Calculated properties

Ga1 Ir2 Mn1 (space group P4/mmm, #123), parallel spin alignment / r2SCAN (remark: doubtful: the average over energy may be far from the value at the Fermi level itself, and can even change the other way) / electron spin polarization in an energy window around E<sub>F</sub>: 75.78 %
magnesium tetraboride (MgB<sub>4</sub>) (space group Pnma, #62), +3.6% equibiaxial strain in (001), other strain components zero / mBJ / directional harmonic mean hole mass ⟨1/m<sub>h</sub>*⟩⁻¹: 0.207 m0
Cu3 Ga1 (space group Fm-3m, #225) / LAK / E<sub>form</sub>: -0.08 eV per atom
Cu4 Ge1 Si1 Te6 (space group Cm, #8) / PBEsol / mean density of states in a window of roughly ±0.4 eV centred on E<sub>F</sub>: 0.222 states/eV per atom
LiSeAsS (space group Cm), +0.5% biaxial strain in the (100) plane / PET-OMat-S (machine-learned potential) / average volume per atom: 21.1 Å3/atom
TaNb2MoC4 (space group Cm), +3.6% shear strain between [100] and [010] / HSE06 / calculated VBM–CBM gap: 0.00 eV
Cr1 O6 Rb1 Te1 (space group P312, #149), P = 5 GPa / PBEsol0 / calculated VBM–CBM gap: 3.24 eV
tetragonal zircon BiVO4 (space group I41/amd), -0.8% biaxial strain in the (100) plane / r2SCAN / directional harmonic mean hole mass ⟨1/m<sub>h</sub>*⟩⁻¹: 0.740 m0 / ΔE vs. the undeformed cell: 1.930 meV per atom / mean in-plane stress (negative in compression): -2.448 GPa
Cu1 Si1 Y1 (space group P4/nmm, #129), P = 1.5 GPa / r2SCAN / mean density of states in a window of roughly ±0.2 eV centred on E<sub>F</sub>: 0.327 states/eV per atom
Mg2CdZn2Se5 (space group I-4m2) / WC / C<sub>13</sub>: 50.74 GPa / C<sub>33</sub>: 68.95 GPa / C<sub>44</sub>: 22.90 GPa / Voigt-Reuss-Hill Poisson ratio ν<sub>VRH</sub>: 0.365 / isotropic aggregate V<sub>P</sub>: 4.205 km/s / transverse elastic wave velocity in the polycrystal: 1.938 km/s
alpha-oxygen (O), under uniaxial strain of +1% in the [010] direction / rev-vdW-DF2 (remark: doubtful: a reported test of magnetic order or of stability may not show what is said of it) / total magnetic moment per atom: 1.00 Bohr magnetons per atom
Ag1 Cl6 Cs2 Rh1 (space group Fm-3m, #225) / SCAN / electron effective mass m*: 0.44 m0
Cs2AlH4F (space group P4/mmm) / r2SCAN+D3(BJ) / average volume per atom: 19.8 Å3/atom
Cr1 Cu3 (space group I4/mmm, #139), same cell size and shape as CrAl<sub>3</sub> / PET-OMat-S (machine-learned potential) / bulk modulus K: 62 GPa
C<sub>12</sub>H<sub>10</sub>Cl<sub>2</sub>HgN<sub>2</sub>O<sub>4</sub> (space group P-1, #2), P = 1 GPa / rVV10 / average volume per atom: 10.5 Å3/atom [experiment: C12H10Cl2HgN2O4 (P-1) at ambient pressure: volume = 11.63 Å³/atom (298 K, diffraction)]
Cl6 Cu1 Mn1 Rb2 (space group P-3m1, #164) / revTPSS (remark: doubtful: it includes the strain energy of another functional's geometry) / E<sub>form</sub>: -1.32 eV per atom